Simulation summary

With PBE+D3(BJ), we obtain for trigonal VSnSe4 in P3m1, trigonal a cell length a of 3.644 Å, a cell parameter along the c axis of 11.79 Å, a density of 5.943 g/cm3, a mean nearest-neighbour (NN) spacing of 2.611 Å, a shortest Se–neighbor distance in the first coordination shell of 2.540 Å and a distance from Se to its farthest first-shell neighbor of 2.684 Å.
With GGA-PBEsol, we obtain for CsLuC2O6 in C2/c a cell length a of 8.976 Å, a unit-cell edge length b of 9.756 Å, a cell parameter along the c axis of 7.467 Å, a density of 4.713 g/cm3, a mean nearest-neighbour (NN) spacing of 1.547 Å and a cell angle beta (conventional cell) of 112.8 deg.
With PBE+D3(BJ), we obtain for a two-dimensional crystal of In6Te3Se2S a cell length a of 4.212 Å, a unit-cell edge length b of 11.64 Å, a mean nearest-neighbour (NN) spacing of 2.724 Å and a vertical distance between the top and bottom atoms of 12.84 Å.
With GGA-PBEsol, we obtain for cubic Ni2AuSn in Fm-3m, cubic a cell length a of 6.113 Å, a density of 12.59 g/cm3 and a mean nearest-neighbour (NN) spacing of 2.647 Å.
With GGA-PBE, we obtain for cubic zirconia (external pressure of 3 GPa) a cell length a of 5.097 Å, a density of 6.180 g/cm3, a mean nearest-neighbour (NN) spacing of 2.207 Å, a shortest Zr–neighbor distance in the first coordination shell of 2.207 Å, a distance from Zr to its farthest first-shell neighbor of 2.207 Å and a volumetric strain of -1.232 %. As measured, ZrO2 (cubic, Fm-3m) at ambient pressure has a = 5.11 Å and a density of 6.09 g/cm³ (theoretical (fully dense)).
With GGA-PBEsol, we obtain for trigonal GaAlNP in P3m1, trigonal (uniaxial [0001] strain of +2%) a cell length a of 3.443 Å, a cell parameter along the c axis of 5.924 Å, a density of 3.867 g/cm3, a mean nearest-neighbour (NN) spacing of 2.069 Å, a shortest Al–neighbor distance in the first coordination shell of 2.043 Å and a distance from Al to its farthest first-shell neighbor of 2.043 Å.
With PBE+U, we obtain for Eu3Pd13B2 in P6/mmm a cell length a of 5.522 Å and a cell parameter along the c axis of 12.03 Å.
With PBE+D3(BJ), we obtain for hexagonal AlTaSe4 in P-6m2, hexagonal a cell length a of 3.467 Å, a cell parameter along the c axis of 24.06 Å, a density of 6.946 g/cm3 and a mean nearest-neighbour (NN) spacing of 2.575 Å.
With GGA-PBEsol, we obtain for monoclinic HfO2 in P21/c a cell length a of 5.086 Å, a unit-cell edge length b of 5.167 Å, a cell parameter along the c axis of 5.254 Å, a density of 10.27 g/cm3, a mean nearest-neighbour (NN) spacing of 2.069 Å and a cell angle beta (conventional cell) of 99.63 deg. Experiment gives it a = 5.117, b = 5.175, c = 5.291 Å (on the paper's own axes) and a density of 10.3 g/cm³ (monoclinic, powder).
Calculations on trigonal ordered MoS0.5SeTe0.5 in P3m1, trigonal with PBE+D3(BJ) yield a cell length a of 3.293 Å, a cell parameter along the c axis of 12.80 Å, a density of 7.035 g/cm3 and a mean nearest-neighbour (NN) spacing of 2.520 Å.
With GGA-PBEsol, we obtain for tetragonal ScAlO3 (scandium aluminate) in I4/mcm, tetragonal a cell length a of 5.108 Å, a cell parameter along the c axis of 7.160 Å, a density of 4.265 g/cm3, a mean nearest-neighbour (NN) spacing of 1.908 Å and a shortest Al nearest-neighbor distance of 1.790 Å. Experimentally, ScAlO3 (perovskite, Pnma) has a density of 4.28 g/cm³.
Calculations on trigonal ordered Sn0.25Si1.75GeC in P3m1, trigonal (external pressure of 20 GPa) with GGA-PBEsol (remark: doubtful: the cells may differ in a second way, such as a distortion that only some of them made, so their differences needn't come from the stated change) yield a cell length a of 2.905 Å, a cell parameter along the c axis of 28.40 Å, a density of 5.231 g/cm3, a mean nearest-neighbour (NN) spacing of 2.024 Å, a shortest Ge–neighbor distance in the first coordination shell of 2.371 Å and a distance from Ge to its farthest first-shell neighbor of 2.646 Å.